| crystal | space group | theory | remark | ΔHf [eV/atom] | experimental value |
|---|---|---|---|---|---|
| Sc2InAlN4 | P2/m | DFT-LDA | - | -1.50 | - |
| Br6 Ge1 Rb1 Sc1 | P312 | r2SCAN meta-GGA | - | -1.65 | - |
| Al1 V1 Zn2 | P4/mmm | HSE06 hybrid DFT | - | -0.18 | - |
| Ag2 Cu1 Sb1 Te4 | I-42m | r2SCAN+rVV10 | - | -0.01 | - |
| Sr2Ca2Zn2P2BiSb | Cm | PET-OMAD-S (machine-learned potential) | - | -0.88 | - |
| Cs2 Na2 Se1 Te1 | P4mm | DFT (PBEsol) | - | -1.06 | - |
| Au2 In1 Sn7 | P1 | HSE06 hybrid DFT | - | -0.02 | - |
| Si4 Ta1 Ti2 W1 | Pmm2 | optB88-vdW | doubtful: it includes the strain energy of another functional's geometry | -0.20 | - |
| Cu4 Sc1 Ti1 Zr6 | I4mm | SOGGA | - | -0.11 | - |
| Lu1 Sc1 Si1 | I4/mmm | r2SCAN meta-GGA | - | -0.69 | - |
| In1 Sc1 Te3 | Cmc21 | SOGGA11 | doubtful: it includes the strain energy of another functional's geometry | -0.81 | - |
| Ge1 S2 Sn1 | Pm | rev-vdW-DF2 | doubtful: it includes the strain energy of another functional's geometry | -0.47 | - |
| MgZn5Te6 | Pmm2 | PBEsol+D3(BJ) | doubtful: it includes the strain energy of another functional's geometry | -0.36 | - |
| Cu2 Nb1 | Immm | r2SCAN meta-GGA | - | 0.13 | - |
| Ca1 P1 Zr1 | P4/nmm | PET-MAD-S 1.6 (machine-learned potential) | - | -1.08 | - |
| GaBr2Cl | P1 | DFT-LDA | - | -1.20 | - |
| Li3 Pd4 Sc1 | Im-3m | DFT (PBEsol) | - | -0.55 | - |
| Ca3 O7 Sc2 | I4/mmm | DFT (PBEsol) | - | -2.77 | - |
| Zn2SiO4 | Imma | r2SCAN meta-GGA | - | -2.12 | Zn2SiO4 (R-3): formation enthalpy = -1636.7 kJ/mol, or -2.4233 eV/atom (298 K) |
| Hg3 S2 Se1 | Pmn21 | DFT-LDA | - | -0.25 | - |
| Cd3 Mn3 S2 Se4 | P-3m1 | DFT (PBEsol) | not the ground state | -0.39 | - |
| Mo5 Nb1 W2 | I4/mmm | rev-vdW-DF2 | doubtful: it includes the strain energy of another functional's geometry | -0.05 | - |
| Li1 Zn3 | P63/mmc | DFT (PBEsol) | - | -0.16 | - |
| MgZn4Se3Te2 | R3m | PET-MAD-S 1.6 (machine-learned potential) | - | -0.81 | - |
| HfMnFe6Al4 | C2/m | rVV10 | doubtful: it includes the strain energy of another functional's geometry | -0.25 | - |
| Cu1 Si1 Zr1 | P-6m2 | HSE06 hybrid DFT | - | -0.65 | - |
| Al2 I1 Li1 S3 | Cm | DFT (PBEsol) | - | -1.13 | - |
| CoAu3 | P4/mmm | DFT-LDA | not the ground state | 0.15 | - |
| C1 N4 Ta2 W3 | P3m1 | r2SCAN meta-GGA | - | -0.67 | - |
| Cd6 Hf1 O8 | Fm-3m | HSE06 hybrid DFT | - | -1.51 | - |
| chalcopyrite CuInS2 | - | optB88-vdW | doubtful: it includes the strain energy of another functional's geometry | -0.62 | formation enthalpy = -221.7 kJ/mol |
| Cd2 O1 Se1 | Fdd2 | r2SCAN meta-GGA | - | -0.93 | - |